Calculated properties

Zn2OS (No. 122) / rMS-RPBEl / conduction-band effective mass: 0.16 m0
SnS2 (No. 166), uniaxial strain ε = +4.5% along [1-100] / HSE06+D3(BJ) / calculated E_gap: 1.78 eV; vs measured: unstrained SnS2 (P-3m1): band gap = 2.17 eV
SnGe (No. 156) / LDA / N(E) within ~0.2 eV of EF: 0.118 states/eV per atom
Au3Sn6BiSb2 (C2/m), +1.5% uniaxial strain along [001], other dimensions held / PET-OMat-S (machine-learned potential) / lowest optical-branch frequency at the BZ center (negative for an imaginary mode): 44.48 cm^-1
V2WMo2 (No. 166) / SevenNet-l3i5 (machine-learned potential) (remark: without LO-TO splitting) / highest-frequency Γ mode without LO–TO splitting: 223 cm^-1
Cs2Na2SeIBr (No. 107) / r²SCAN / volume: 46.0 Å3/atom
Ta7Ir (No. 200) / PET-MAD-S 1.6 (machine-learned potential) / B0: 173 GPa
FeC2N2S2 (No. 12), uniaxial strain ε = +0.75% along [100] / HSE (remark: not the ground state) / calculated E_gap: 2.57 eV; vs measured: unstrained FeC2N2S2 (C2/m): band gap = 3.2 eV (powder, diffuse reflectance)